DFT results

[r2SCAN] HfTa3C4 in Pmmm: computed E_gap = 0.00 eV
[optB88-vdW] trigonal ordered InAs0.5Sb0.5 in P3m1: atomic volume = 33.5 Å³ per atom
[r²SCAN+D3(BJ)-ATM] δ′-LiAl3 in Pm-3m, sheared by +6.75% between the [001] and [110] axes (remark: doubtful): average Fermi velocity = 12.05 10⁵ m/s
[SevenNet-0 (machine-learned potential)] HfTi2SiO8 in Pmmm: atomic volume = 10.6 Å³ per atom
[PBE] monoclinic SnSi2O6 in C2, 9 GPa: length of lattice vector a = 8.477 Å, unit cell dimension b = 4.616 Å, c = 5.548 Å, density = 4.146 g/cm³, mean nearest-neighbour (NN) spacing = 1.658 Å, minimum first-shell coordination distance d_min of Si = 1.613 Å
[PBE] HfZr2VN4 in P4mm, +2% biaxial strain in the (001) plane: magnetic moment per atom = 0.23 μB/atom
[PBE+D3] hexagonal Cu3PBi in P-6m2: electronic DOS in a window of about ±0.2 eV centered on the Fermi energy = 0.599 states/eV per atom
[GFN1-xTB (tight binding)] cubic Pt in Fm-3m: elastic stiffness constant C11 = 196.5 GPa, elastic stiffness constant C12 = 191.9 GPa, elastic stiffness constant C44 = -23.32 GPa [measured: C11 = 346.7 GPa (single crystal, 300 K), C12 = 251 GPa (cubic, single crystal, 298 K), C44 = 76.5 GPa (fcc)]
[PBEsol] hexagonal Pt2Si, under biaxial strain of -1.5% in the (0001) plane: atomic volume = 14.3 Å³ per atom [measured: unstrained Pt2Si (I4/mmm): volume = 15.49 Å³/atom (diffraction)]
[PET-OMAD-S (machine-learned potential)] orthorhombic BaPbZr2O6 in Amm2, 3 GPa: atomic volume = 14.3 Å³ per atom
[PBE+D3(BJ)] monoclinic SiS2 in P21/c, under biaxial strain of +1.5% in the (100) plane: energy difference ΔE with respect to the unstrained lattice = 1.932 meV atom⁻¹, average of the two in-plane principal stresses (tension taken as positive) = 0.889 GPa
[PBEsol] CuGaSSe in Cc: computed minimum direct energy gap = 0.420 eV [measured: CuGaSSe (I-42d): optical gap = 1.92 eV (absorption)]
[PET-OMAD-S (machine-learned potential)] trigonal Al2Mo in P-3m1: atomic volume = 14.9 Å³ per atom
[PBE] A7 Sb, under biaxial strain of +2% in the (0001) plane, other dimensions fixed: min. optical phonon freq. at Γ (imag. as negative) = 94.02 1/cm
[rVV10] tetragonal CdSnSe2 in P4mm (remark: doubtful): electronic DOS in a window of about ±0.2 eV centered on the Fermi energy = 0.202 states/eV per atom
[rSCAN] LuTl3 in Pm-3m: atomic volume = 25.7 Å³ per atom [measured: volume = 25.18 Å³/atom (diffraction)]
[r²SCAN+D3(BJ)] orthorhombic Cd4Se2STe in Pmm2: effective mass of electrons = 0.10 m_e
[LDA] trigonal GaAl2As2Sb in P3m1, lattice fixed to that of GaAl2P2Sb: incompressibility = 90 GPa
[LDA] rhombohedral ordered InP0.5Sb0.5 in R3m, lattice fixed to that of In2AsSb: computed E_gap = 0.00 eV
[PW91] SrAl2PbO6 in P4/mmm, at 12 GPa: computed E_gap = 0.00 eV
[r2SCAN] cubic YTe in F-43m: computed E_gap = 0.00 eV [measured: YTe (Fm-3m): band gap = 0 eV (a metal, no gap)]
[MEAM (force field)] B2 LiMg in Pm-3m, at 1.5 GPa: atomic volume = 18.5 Å³ per atom
[r2SCAN] monoclinic Mg2GeSnO6 in Cc: reciprocal of the direction-averaged inverse hole effective mass = 4.437 m_e
[r2SCAN] cubic perovskite PbTiO3, 8 GPa: length of lattice vector a = 3.890 Å, density = 8.551 g/cm³, mean nearest-neighbour (NN) spacing = 2.106 Å, average distance from the Pb site to its 12 nearest neighbors = 2.750 Å [measured: PbTiO3 (P4mm) at ambient pressure: density = 7.96 g/cm³; PbTiO3 (cubic, Pm-3m) at ambient pressure: a = 3.97 Å]
[LDA] monoclinic Nb2V2WMo in C2/m, lattice fixed to that of Zr2V2WMo: electronic DOS in a window of about ±0.2 eV centered on the Fermi energy = 0.532 states/eV per atom
[PBEsol] hexagonal Nb4P2O in P-6m2, 8 GPa: volumetric change = -3.637 %
[MACE-MPA-0 (machine-learned potential)] In2AlNP2 in P3m1: Hill-averaged shear modulus GH = 33.93 GPa, modulus of elasticity (Hill average) = 89.39 GPa, elastic stiffness constant C11 = 140.4 GPa, elastic stiffness constant C12 = 56.74 GPa, elastic stiffness constant C13 = 48.43 GPa, elastic stiffness constant C33 = 145.5 GPa
[LDA (VWN)] trigonal ordered Sc0.5In0.5N in P3m1: effective mass of electrons = 0.21 m_e
[PBEsol] rhombohedral CdZnTi2O6 in R3, under biaxial strain of +1% in the (0001) plane (remark: doubtful): reciprocal of the direction-averaged inverse hole effective mass = 1.839 m_e
[PBEsol] Ge3C in C2/m: average distance from the C site to its 4 nearest neighbors = 1.871 Å
[r2SCAN] CSi3 in P3m1: elastic stiffness constant C13 = 67.93 GPa, elastic stiffness constant C33 = 345.9 GPa, elastic stiffness constant C44 = 78.17 GPa, Poisson's ratio from the Hill-averaged bulk and shear moduli = 0.241, HV (empirical estimate) = 11.31 GPa, vL (polycrystal) = 8.993 km s⁻¹
[PET-MAD-S 1.6 (machine-learned potential)] monoclinic In2GaAlS6 in Cm, under biaxial strain of +1% in the (010) plane: atomic volume = 22.7 Å³ per atom